Calculated properties

Formula & Symmetry & System & Theory & Remark & Result & measured \\
\hline
W5V2C2N5 & P3m1, #156 & - & vdW-DF3-opt2 & - & density of states within about 0.4 eV of the Fermi energy 0.333 states/eV per atom & - \\
(11-20) AlTa2C surface & R3m, #160 & slab thickness = 9.2 Å & DFT (r2SCAN) & - & calculated energy gap 0.00 eV & bulk AlTa2C (211 MAX phase, P63/mmc): band gap = 0 eV (a metal, no gap) \\
(110) SnWS3Se surface & Imm2, #44 & slab thickness = 5.1 Å & hybrid DFT (HSE06) & - & vacuum work function 5.40 eV & - \\
PdSr3Ba & Pm-3m, #221 & Ag_Pd, 25% Ag-doped & DFT (r2SCAN) & - & unit cell dimension a 6.201 angstrom; mean dopant-site bond length (CN = 6) 3.192 angstrom; relative change in volume per atom 2.289 % & - \\
YAuBi2 & P4/mmm & In substituting for Bi, 1 in 16 & hybrid DFT (HSE06) & doubtful: the cells may differ in a second way, such as a distortion that only some of them made, so their differences needn't come from the stated change & substitution energy -0.18 eV & - \\
YInSe3 & R3c & neutral Se vacancy, 30-atom cell & DFT (r2SCAN) & - & calculated maximum bandgap in the neighbourhood of the Fermi energy 1.259 eV; calculated HOMO-LUMO energy gap ΔEHL 1.259 eV & - \\
NbTaHf2C4 & I4/mmm, #139 & - & rVV10 & - & density of states within about 0.4 eV of the Fermi energy 0.280 states/eV per atom & - \\
Nb3TaZr2N6 & Pm, #6 & C_N (next to 3 Nb and 3 Zr), substituted fraction x = 1/12 & DFT-PBEsol & doubtful: it relaxed to a cell whose proportions differ from the given one's by over 8% & substitution energy 1.68 eV & - \\
Nb3W2Mo4 & P-3m1 & Ag substituting for Mo (next to 4 Nb and 4 W), 1 in 16 & DFT (r2SCAN) & - & substitution energy 2.34 eV & - \\
Fe5CrV & I4mm, #107 & - & DFT-PBEsol & - & ρ_calc 8.133 g cm⁻³; mean nearest-neighbour distance 2.416 angstrom; avg. distance from Cr to its 8 NNs 2.447 angstrom; avg. distance from V to its 8 NNs 2.455 angstrom & - \\
Nb5C4N & R-3m, #166 & N_C^0 (site 2 of 2), 40-site supercell & DFT-PBEsol & - & density of states within about 0.4 eV of the Fermi energy 0.386 states/eV per atom & - \\
Al3Ru6TaTi2 & P-3m1, #164 & v_Al^0 (site 1 of 2), 36-atom simulation cell, with respect to the elemental phases & SCAN+rVV10 & doubtful: it includes the strain energy of another functional's geometry & defect formation energy 5.95 eV & - \\
K2RuF2Cl4 & C2/m & - & DFT (r2SCAN) & - & unit cell dimension a 11.10 angstrom; lattice parameter b 6.976 angstrom; c-axis length 6.911 angstrom & - \\
(010) RhTaP surface & Pnma, #62 & slab thickness = 3.7 Å & DFT (r2SCAN) & - & mean nearest-neighbour distance 2.455 angstrom; film thickness t from the outermost nuclear positions 2.465 angstrom; shortest interatomic contact 2.435 angstrom & - \\
Ni7Y3Ge4 & C2/m, #12 & Ni_Ge^0 (6-fold site), 28-site supercell & DFT-PBEsol & - & density of states within about 0.4 eV of the Fermi energy 0.709 states/eV per atom & - \\
(110) half-Heusler NiTiSb surface & - & slab thickness = 6.2 Å & DFT-PBEsol & - & vacuum work function 4.34 eV & - \\
Zn2ScLa & P4/mmm, #123 & - & PET-OMAD-S (machine-learned potential) & - & GH 21.63 GPa; VRH-averaged elastic modulus E 58.03 GPa; C11 66.96 GPa; C12 56.19 GPa; C13 54.76 GPa; C33 89.72 GPa & - \\
(010) AlCoMnB2 surface & Amm2, #38 & slab thickness = 7.2 Å & hybrid DFT (HSE06) & - & density of states within about 0.2 eV of the Fermi energy 0.193 states/eV per atom; spin polarization around the Fermi energy 0.86 %; maximum atom-resolved spin moment 3.422 Bohr magnetons & - \\
(100) Al3In2P5 surface & C2, #5 & slab thickness = 17.8 Å & PBEsol+D3(BJ) & doubtful: it includes the strain energy of another functional's geometry & surface energy per unit area 1.38 J/m^2 & - \\
CrLa2O6 & C2/c, #15 & N_O (site 3 of 3), substituted fraction x = 1/24 & DD-r2SCANH & - & calculated maximum bandgap in the neighbourhood of the Fermi energy 3.266 eV; calculated HOMO-LUMO energy gap ΔEHL 3.266 eV; total magnetic moment per cell 1 Bohr magnetons; maximum atom-resolved spin moment 0.815 Bohr magnetons & undoped CrLa2O6 (C2/c): band gap = 2.39 eV (powder, diffuse reflectance absorption edge) \\
PtV2Te6 & - & neutral Pt-on-V antisite in a sheet, 27-atom cell, from the pure elements & MS-B86bl & doubtful: it includes the strain energy of another functional's geometry & defect formation energy -0.21 eV & - \\
(11-20) In2Ca surface & P63/mmc, #194 & slab thickness = 4.9 Å & vdW-DF & - & vacuum work function 3.12 eV & - \\
VTi2Zr2N5 & R-3m, #166 & Va_Ti^0, 40-atom simulation cell, with respect to the elemental phases & DFT-PBEsol & - & defect formation energy 3.68 eV & - \\
(110) ScSbSe surface & P4/nmm, #129 & slab thickness = 13.4 Å & hybrid DFT (HSE06) & - & calculated energy gap 0.00 eV & - \\
AlCu4Zr & F-43m, #216 & Sn_Al, substituted fraction x = 1/4 & PET-OMAD-S (machine-learned potential) & - & substitution energy 0.57 eV & - \\
TiW3Ta2C6 & P4mm, #99 & - & DFT (r2SCAN) & - & unit cell dimension a 3.105 angstrom; c-axis length 13.16 angstrom & - \\
PdRb2Cl4F2 & C2/m, #12 & Cs_Rb, substituted fraction x = 1/8 & hybrid DFT (HSE06) & - & calculated maximum bandgap in the neighbourhood of the Fermi energy 2.658 eV; calculated HOMO-LUMO energy gap ΔEHL 2.658 eV & - \\
GaZnMoTa2 & Pmc21, #26 & - & DFT-PBEsol & - & ΔEf -0.10 eV per atom & - \\
BaCu2P4 & Fddd & (010) surface, 5.0 Å film & DFT (r2SCAN) & - & calculated energy gap 0.18 eV & - \\
(001) CoNbGe surface & Pnma, #62 & slab thickness = 14.2 Å & DFT (r2SCAN) & - & density of states within about 0.2 eV of the Fermi energy 0.736 states/eV per atom & - \\
Ni3CoCa4O4 & Fmmm, #69 & - & HISS & - & net magnetic moment μ 0.09 μB per atom & - \\
paramontroseite VO2 & Pnma & (100) surface, 9.3 Å film & hybrid DFT (HSE06) & - & net magnetic moment μ 0.33 μB per atom & - \\